chromium(III) oxychloride (Pmmn, No. 59) by r²SCAN+D4 => local spin moment on Cr 2.44 Bohr magnetons
CrCl2 (Pnnm) by vdW-DF3-opt2 => local spin moment on Cr 3.29 Bohr magnetons [experiment: ordered moment 3.68 μB (for Cr, 4.2 K)]
spinel ZnCr2Se4 by r2SCAN => local spin moment on Cr 2.91 Bohr magnetons [experiment: ordered moment 3 μB (for Cr, 4.2 K)]
rutile chromium dioxide by PBE => local spin moment on Cr 1.75 Bohr magnetons
uvarovite garnet Ca3Cr2Si3O12 by r²SCAN0 => local spin moment on Cr 2.48 Bohr magnetons
Cr23C6 (Fm-3m, No. 225) by AM05 => local spin moment on Cr 0.00 Bohr magnetons
Cr3B4 (Immm, No. 71) by MS2 => local spin moment on Cr 1.36 Bohr magnetons
NaCrSi2O6 pyroxene by B3LYP => local spin moment on Cr 2.43 Bohr magnetons [experiment: ordered moment 2.3 μB (for Cr)]
spinel mercury chromium sulfide by HSE06+D3 (remark: D3 may have made this false) => local spin moment on Cr 2.84 Bohr magnetons [experiment: ordered moment 2.7 μB (for Cr, give or take 0.1, at 1.5 K, by neutron diffraction, on a powder)]
CrP4 (C2/c) by r²SCAN+D4 => local spin moment on Cr 1.40 Bohr magnetons
bcc chromium by r²SCANh => local spin moment on Cr 3.02 Bohr magnetons [experiment: ordered moment 0.6 μB (for Cr, bulk)]
pseudo-hollandite TlCr5Se8 by PBE+D3 (remark: D3 may have made this false) => local spin moment on Cr 2.71 Bohr magnetons
barium chromate(V) (R-3m, No. 166) by r²SCANh => local spin moment on Cr 0.76 Bohr magnetons
orthorhombic samarium chromite by r2SCAN (remark: 4f moments left out) => local spin moment on Cr 2.34 Bohr magnetons
hcp chromium monohydride by SCAN => local spin moment on Cr 2.23 Bohr magnetons
spinel ZnCr2S4 (Fd-3m) by PBE0 => local spin moment on Cr 2.83 Bohr magnetons
MnP-type chromium arsenide by vdW-DF-cx => local spin moment on Cr 1.94 Bohr magnetons, local spin moment on As 0.01 Bohr magnetons [experiment: ordered moment 1.67 μB (MnP type, for Cr, double helix)]
Sc3CrO6 (R-3, No. 148) by r²SCANh => local spin moment on Cr 2.46 Bohr magnetons
chromium monosilicide (P213, No. 198) by LDA => local spin moment on Cr 0.00 Bohr magnetons
chromium(II) orthosilicate (Fddd, No. 70) by HSE06+D3 (remark: D3 may have made this false) => local spin moment on Cr 2.99 Bohr magnetons
spinel cadmium chromium sulfide (Fd-3m, No. 227) by revPBE => local spin moment on Cr 2.77 Bohr magnetons [experiment: ordered moment 3 μB (normal cubic spinel, single crystal, for Cr, 2 K, SQUID magnetometry)]
mercury chromium selenide (Fd-3m, No. 227) by r²SCAN0 => local spin moment on Cr 3.06 Bohr magnetons [experiment: ordered moment 3 μB (for Cr, 2 K, saturation magnetization per Cr ion)]
LiCrGe2O6 pyroxene by r²SCAN+rVV10 => local spin moment on Cr 2.35 Bohr magnetons [experiment: ordered moment 2.33 μB (for Cr)]
A15 Cr3Ga by OFR2 => local spin moment on Cr 0.00 Bohr magnetons
AlB2-type chromium diboride by r²SCANh => local spin moment on Cr 2.29 Bohr magnetons [experiment: ordered moment 0.5 μB (hexagonal C32 (AlB2-type), single crystal, for Cr, neutron scattering)]
1T-chromium ditelluride (P-3m1, No. 164) by RPBE => local spin moment on Cr 2.70 Bohr magnetons
A15 trichromium silicide by HSE06+D3 => local spin moment on Cr 3.14 Bohr magnetons
PdCrO2 (R-3m) by revPBE => local spin moment on Cr 2.27 Bohr magnetons [experiment: ordered moment 2.2 μB (for Cr, at 2 K, by neutron diffraction, on a single crystal)]
CrF2 (P21/c) by PBE+U => local spin moment on Cr 3.11 Bohr magnetons [experiment: ordered moment 3.96 μB (for Cr, 4.2 K)]
Cr2AlC MAX phase (P63/mmc) by r2SCAN => local spin moment on Cr 1.32 Bohr magnetons, local spin moment on C 0.09 Bohr magnetons
D8m Cr5Si3 by vdW-DF-cx => local spin moment on Cr 0.00 Bohr magnetons, local spin moment on Si 0.00 Bohr magnetons
chromium germanium carbide MAX phase (P63/mmc, No. 194) by RPBE => local spin moment on Cr 0.94 Bohr magnetons